Simulation summary

With EAM (force field), we obtain for TaTi (Pm-3m, No. 221) a mean atomic volume of 17.8 Å3/atom.

With GGA-PBEsol, we obtain for α-cesium bifluoride (I4/mcm, No. 140) a mean atomic volume of 17.9 Å3/atom.

With GGA-PBEsol, we obtain for V2N (I41/amd) a mean atomic volume of 10.4 Å3/atom.

Calculations on AlIn2GaO6 (R3) with MACE-MPA-0 (machine-learned potential) yield a mean atomic volume of 11.2 Å3/atom.

With PET-OMat-S (machine-learned potential), we obtain for Mg3ZnCd6In6 (P1) a mean atomic volume of 23.8 Å3/atom.

With GGA-PBEsol, we obtain for TiMoSi2 (Pmn21, No. 31) a mean atomic volume of 14.2 Å3/atom.

With SevenNet-l3i5 (machine-learned potential), we obtain for CdSnHg2Te4 (P4/mmm, No. 123) a mean atomic volume of 30.1 Å3/atom.

With MEAM (force field), we obtain for SiC3 (P-4m2, No. 115) a mean atomic volume of 7.0 Å3/atom.

Calculations on HfTe2 (hafnium ditelluride) (P-3m1, No. 164) with DFT-LDA yield a mean atomic volume of 28.0 Å3/atom.

With PET-OMAD-S (machine-learned potential), we obtain for ordered In0.5Ga0.5Sb (P3m1, No. 156) a mean atomic volume of 31.5 Å3/atom.

With GGA-PBE, we obtain for ZrHf5C2N4 (C2/m) a mean atomic volume of 12.1 Å3/atom.

Calculations on Tl3AsSe3 (thallium arsenic selenide) (R3m, No. 160) with GGA-PBEsol yield a mean atomic volume of 27.8 Å3/atom. In experiments on Tl3AsSe3 (R3m), the volume is 28.50 Å³/atom (diffraction).